Simulation summary

- CrRh2Sn in I4/mmm, no. 139, -2% uniaxial strain along [110]: rev-vdW-DF2+SOC magnetic moment 0.00 μB/atom
- F6KRh in R-3, no. 148: GAM magnetic moment 0.25 μB/atom
- AuCu4Er in F-43m, no. 216, -1.2% biaxial strain in the (001) plane: PBEsol magnetic moment 0.42 μB/atom
- B2 MnZn in Pm-3m: WC magnetic moment 1.60 μB/atom
- Se6TiVZr in R3, no. 146: optB88-vdW magnetic moment 0.13 μB/atom
- ScMnRh2 in P4/mmm: optPBE-vdW magnetic moment 1.09 μB/atom
- pyrochlore Lu2O7V2, +1.2% uniaxial strain along [110]: HSE06 magnetic moment 0.18 μB/atom [experimental value: Lu2O7V2 (Fd-3m): net moment 0.176 μB/atom (at 5 K, by magnetisation measurements, on a polycrystal)]
- GeMn2Se4 in Cmmm, no. 65, on the lattice of Mn2SnSe4: TM magnetic moment 0.00 μB/atom
- rhombohedral BiFeO3 in R3c, +1% biaxial strain in the (10-10) plane: r2SCAN+rVV10 magnetic moment 0.00 μB/atom [experimental value: BiFeO3 (perovskite): saturation moment per atom 0.01 μB (in a saturating field, 5 K, weak ferromagnetism of canted antiferromagnet, epitaxial film, SQUID magnetometry)]
- Fe2PdPt in P4/mmm, no. 123, +2.4% biaxial strain in the (001) plane, other dimensions held: r²SCAN magnetic moment 1.80 μB/atom
- Co2CuNi3 in P4/mmm, no. 123: r2SCAN+rVV10 magnetic moment 0.94 μB/atom
- AgAl3FeMn in I4/mmm, no. 139: LDA magnetic moment 0.36 μB/atom
- Al2FeIr2PdTi2 in P-4m2, no. 115: PBEsol+SOC magnetic moment 0.07 μB/atom
- CuMnPtSc in F-43m, no. 216: HSE06 magnetic moment 1.14 μB/atom
- MoSe6Sn2 in C2/m, no. 12: r2SCAN+rVV10+SOC magnetic moment 0.22 μB/atom
- ReRhCoSi in F-43m: PBEsol magnetic moment 0.33 μB/atom
- AgBr2Cl2Cu in C2, no. 5: r2SCAN+D3(BJ) (remark: not the ground state) magnetic moment 0.23 μB/atom
- AuNiTe in F-43m, no. 216, on the lattice of NiCuTe: PBEsol magnetic moment 0.00 μB/atom
- ZrScFePd in I4/mmm: r²SCAN magnetic moment 0.19 μB/atom
- τ-MnAl in P4/mmm: PBEsol magnetic moment 1.13 μB/atom
- CoGaNi2 in P4/mmm, no. 123, -3% uniaxial strain along [001]: r2SCAN+rVV10 magnetic moment 0.54 μB/atom
- Au5Cr in Cmmm, no. 65, -0.75% biaxial strain in the (001) plane: r²SCAN magnetic moment 0.00 μB/atom
- FeNiP in P-62m, no. 189, +5.4% shear strain between [11-20] and [0001]: r2SCAN+rVV10 magnetic moment 0.72 μB/atom
- FeAuF6 in R-3, -0.8% biaxial strain in the (10-10) plane: PBEsol magnetic moment 0.38 μB/atom
- Co6LuScTi4 in I4/mmm, no. 139, at 7.5 GPa: PBEsol magnetic moment 0.03 μB/atom
- NiAs-type CrS in P63/mmc, no. 194, on the lattice of NbS: HSE06 magnetic moment 2.00 μB/atom
- CuSiO3 in Pmma: rVV10 (remark: not the ground state) magnetic moment 0.20 μB/atom
- L21 GaMnRu2: rev-vdW-DF2 (remark: not the ground state) magnetic moment 0.54 μB/atom
- Ba2CuNiO4 in C2/m, no. 12, -1% biaxial strain in the (001) plane: HSE06 magnetic moment 0.12 μB/atom
- F4Tl2V in I4/mmm, no. 139, +0.8% biaxial strain in the (001) plane: HISS magnetic moment 0.43 μB/atom
- CoPt2Sn in P4/mmm, on the lattice of RhPt2Sn: r2SCAN+rVV10 magnetic moment 0.48 μB/atom
- Co5Rh in P4/mmm, no. 123: HSE06 magnetic moment 1.74 μB/atom